Q: What does HSE give for a neutral vacancy on the Se sublattice (V_Se) (site 1 of 2) in SnSSe [R3m] (24-atom cell)?
A: The calculated largest eigenvalue gap in the neighborhood of the Fermi level is 1.008 eV and the calculated highest occupied to lowest unoccupied eigenvalue gap is 1.008 eV.
As measured, SnSSe (alloy, P-3m1) has a band gap of 1.59 eV (nanostructure, diffuse reflectance).

Task: estimate the r2SCAN+D3(BJ) result for an atomically thin sheet of ZrPt2Se5Te [Cm] (2 layers).
Answer: directionally averaged hole effective mass (harmonic mean) 1.374 mₑ

Task: estimate the PET-MAD-S 1.6 (machine-learned potential) result for rock salt SrPo.
Answer: incompressibility 33 GPa

Task: estimate the GGA-PBEsol result for Y5Ag(101) [P4/mmm] (13.6 Å film).
Answer: N(E) within ~0.2 eV of EF 1.509 states/eV per atom